First-principles data

We ran r²SCAN on K2OsZnC6N6 (Fm-3m) and found that its V/N is 18.6 Å³/atom.
When Mg2In (I4/mmm) is calculated with r²SCAN (remark: doubtful), the DOS within ~0.2 eV of E_F is 0.351 states/eV per atom.
As measured, MgSiAs2 (I-42d) has an optical gap of 1.83 eV (at an unstated temperature). When magnesium silicon arsenide (MgSiAs2) (Pna2_1) is calculated with LDA, the theoretical lowest direct bandgap is 1.522 eV.
When Tl2GeClBr3 (Immm) is calculated with PBEsol, the V/N is 31.8 Å³/atom.
We ran r²SCAN on RhPtCu4 (P4/mmm) and found that its ρλ product along [001] is 15.14 10⁻¹⁶ Ω m².
When Cd4HgS4Se (R3m) is calculated with PBEsol, the G_Hill is 16.59 GPa, the isotropic Young's modulus in the Voigt–Reuss–Hill (VRH) scheme is 45.50 GPa, the elastic constant C11 is 86.49 GPa, the elastic constant C12 is 47.39 GPa, the elastic constant C13 is 42.55 GPa and the elastic constant C33 is 92.54 GPa.
Experiment gives unstrained SiS2 (Ibam) a volume of 24.96 Å³/atom (diffraction). When orthorhombic silicon disulfide (-0.75% [010] uniaxial strain) is calculated with rev-vdW-DF2, the V/N is 24.1 Å³/atom.
When ordered ZnS0.5Se0.5 (R3m) is calculated with PBEsol, the V/N is 20.7 Å³/atom.